Simulation summary

Compound & Symmetry & System & measured & Functional & Remark & Result \\
\hline
orthorhombic perovskite LaCrO3 & - & - & volume 11.71 Å³/atom (298 K, diffraction) & PET-OMat-S (machine-learned potential) & not the ground state & volume 12.3 Å^3/atom \\
CaMnF6 & P312 & - & - & MACE-MPA-0 (machine-learned potential) & - & minimum optical phonon frequency ω_min at the Γ point (imaginary modes negative) 84.31 cm⁻¹ \\
AmOCl & - & sheet & - & PBEsol+U & - & total magnetic moment per atom 2.00 μB/atom \\
Fe3Pt2Pd5 & P4/mmm & - & - & MN15-L & - & spin polarisation in the vicinity of the Fermi level -54.42 %; maximum site-projected spin moment 3.433 μB \\
ordered Hf0.5Zr0.5O2 & I41/a & +0.5% biaxial strain in the (001) plane & - & MACE-MPA-0 (machine-learned potential) & - & strain energy 0.959 meV per atom; half-trace of the in-plane stress tensor (compression negative) 2.649 GPa \\
Li2GeSe3 & Cm & - & - & DFT (PBEsol) & - & mean distance between the lithium site and the 4 closest atoms 2.566 Å \\
C4Br4S3 & P-1 & at 2 GPa & - & DD-r2SCANH & - & theoretical E_gap 3.05 eV \\
Na2AgAsS4 & I-4 & - & - & PET-MAD-S 1.6 (machine-learned potential) & - & enthalpy of formation -0.67 eV atom⁻¹ \\